When Au3Cr in Pm-3m is calculated with r2SCAN, the N(E) within ~0.2 eV of EF is 0.336 states/eV per atom, the mean carrier speed at the Fermi energy is 6.788 10⁵ m/s, the spin polarisation near the Fermi level is -15.38 %, the GH is 24.86 GPa, the E_VRH is 70.36 GPa and the elastic tensor component C11 is 160.5 GPa.
When C3H9ClSn in P2_1/m (pressure: 2 GPa) is calculated with rVV10, the volume per atom is 10.0 Å³ per atom.
When In4Te2SeS in R3m is calculated with HSE06+D3, the volume per atom is 32.2 Å³ per atom.
We ran r2SCAN on NbHf4N4 in I4/m (remark: doubtful: two programs disagree under PBEsol) and found that its formation energy is -1.66 eV per atom.
When CsBrF2 in P6_3/mmc is calculated with r2SCAN, the formation energy is -1.95 eV per atom.
We ran vdW-DF-cx on MoTa2Se4Te2 in P-6m2 (remark: doubtful: it includes the strain energy of another functional's geometry) and found that its formation energy is -0.59 eV per atom.
When InVHf2 in P4/mmm is calculated with N12 (remark: without LO-TO splitting), the highest-frequency Γ mode without LO–TO splitting is 232 cm⁻¹.
When C7H11NO4 in P2_1 (pressure: 4 GPa) is calculated with HSE06+D3(BJ), the volume per atom is 6.9 Å³ per atom. When C7H11NO4 (P21) at ambient pressure is measured, the volume is 8.09 Å³/atom (100 K, diffraction).
We ran r2SCAN+rVV10 on VWNb2Se8 in Cmmm and found that its calculated energy band gap is 0.00 eV.
We ran r2SCAN on FeSrBaSbO6 in F-43m and found that its maximum site-projected spin moment is 4.116 μB.
When BiSnInCu3 in R3 is calculated with PBEsol, the formation energy is 0.17 eV per atom.
When InFe2Si in P4/mmm is calculated with PBEsol, the density is 8.358 g/cc, the average nearest-neighbor distance is 2.464 angstrom, the a-axis lattice constant is 2.816 angstrom, the c-axis lattice parameter is 6.379 angstrom and the mean In-site bond distance (CN = 14) is 2.838 angstrom.
When AlCuNi in Imma is calculated with MACE-MPA-0 (machine-learned potential), the GH is 62.05 GPa, the E_VRH is 159.2 GPa, the Poisson's ratio (Voigt–Reuss–Hill average) is 0.283, the polycrystalline longitudinal elastic wave velocity vl is 5.642 km s⁻¹, the isotropic aggregate VS is 3.103 km s⁻¹ and the θD^el is 440.0 K.
We ran r2SCAN on Fe2SrO4 in Imma and found that its conduction-band effective mass is 1.30 mₑ.
We ran r2SCAN on In4Rh2IrBa in R-3m (+1.5% (11-20) biaxial strain) and found that its c-axis lattice parameter is 31.31 angstrom, its density is 8.936 g/cc, its average nearest-neighbor distance is 2.846 angstrom, its shortest bond length from Ir to its first coordination sphere is 2.779 angstrom, its maximum first-shell Ir–neighbour separation r_max is 2.819 angstrom and its perpendicular strain ε⊥ along the (11-20) normal is -0.903 %.
When W3ReS4Se4 in Imm2 is calculated with LDA (remark: doubtful: it includes the strain energy of another functional's geometry), the formation energy is -0.69 eV per atom.
When alpha-CrSr2O4 (UUD spin structure) is calculated with r2SCAN, the net spin moment is 0.07 μB per atom.
When Pt5Cu3 in P4/mmm is calculated with r2SCAN, the N(E) within ~0.2 eV of EF is 1.097 states/eV per atom, the GH is 66.76 GPa, the E_VRH is 182.5 GPa, the elastic tensor component C11 is 368.9 GPa, the elastic tensor component C12 is 151.6 GPa and the elastic tensor component C13 is 193.2 GPa.
When α-ruthenocene (C10H10Ru) is calculated with r2SCAN+D3(BJ), the calculated minimum direct band gap is 3.783 eV.
We ran AM05 on SnPt6Co in P4/mmm and found that its N(E) within ~0.2 eV of EF is 1.161 states/eV per atom, its spin polarisation near the Fermi level is -41.09 % and its maximum site-projected spin moment is 2.240 μB.
When CuBaPSe4 in I-4 is calculated with HSE06, the calculated minimum direct band gap is 2.544 eV and the hole conductivity effective mass (directional harmonic mean) is 0.903 mₑ.
We ran PBEsol on rhombohedral perovskite NbKO3 (-2% (10-10) biaxial strain) and found that its c-axis lattice parameter is 6.805 angstrom, its density is 4.758 g/cc, its average nearest-neighbor distance is 2.069 angstrom, its shortest bond length from O to its first coordination sphere is 1.864 angstrom, its maximum first-shell O–neighbour separation r_max is 2.191 angstrom and its perpendicular strain ε⊥ along the (10-10) normal is 1.998 %. Measurements on unstrained NbKO3 (Amm2) find a density of 4.64 g/cm³ (298 K).
We ran GLLB-SC on WNbNaO6 in P-42_1m and found that its hole conductivity effective mass (directional harmonic mean) is 3.998 mₑ.
When MgCd2SnO4 in Imm2 (at 20 GPa) is calculated with r2SCAN, the volume per atom is 12.0 Å³ per atom.
We ran LAK on AlInSc3N5 in R3m (+0.75% (10-10) biaxial strain) and found that its calculated minimum direct band gap is 2.228 eV.
We ran PET-OMat-S (machine-learned potential) on CaOsN3 in Cmcm and found that its frequency of the lowest Γ-point optical mode (negative values denote imaginary frequencies) is -172.8 cm⁻¹.
We ran PET-OMat-S (machine-learned potential) on SnPb4S3Se2 in I4/mmm (pressure: 1 GPa) and found that its volume per atom is 27.4 Å³ per atom.
We ran rev-vdW-DF2 on 1T-TiS2 and found that its volume per atom is 18.7 Å³ per atom. When it is measured, the volume is 19.14 Å³/atom (diffraction).
We ran r2SCAN on W5Nb2 in R-3m (+1% (11-20) biaxial strain) and found that its c-axis lattice parameter is 19.67 angstrom, its density is 15.76 g/cc, its average nearest-neighbor distance is 2.745 angstrom, its shortest bond length from Nb to its first coordination sphere is 2.766 angstrom, its maximum first-shell Nb–neighbour separation r_max is 2.858 angstrom and its perpendicular strain ε⊥ along the (11-20) normal is -0.904 %.
When BiAuCs2 in Cmcm is calculated with r2SCAN, the calculated minimum direct band gap is 1.145 eV.
When ZnSiPAs in Cc is calculated with LDA, the hole conductivity effective mass (directional harmonic mean) is 0.205 mₑ.
When Nb2CN in P-3m1 is calculated with r2SCAN, the volume per atom is 10.9 Å³ per atom.